Formula; Space group; Case; Theory; Computed band gap Eg [eV]; lab value
Al3AsSb2; Imm2, No. 44; +2.4% (001) biaxial strain; HSE06@PBE; 1.45; -
ordered Ge0.5Si0.5O2; Cmmm, No. 65; -0.75% (001) biaxial strain; GW (G0W0 from PBE); 5.06; -
RbCaBr2I; Pmma, No. 51; uniaxial strain ∥ [001]: +2.4%; r2SCAN; 4.02; -
ordered PbS0.5Se0.5; R-3m, No. 166; -; PBE0; 1.16; PbS0.5Se0.5 (alloy, Fm-3m): band gap 0.33 eV (300 K)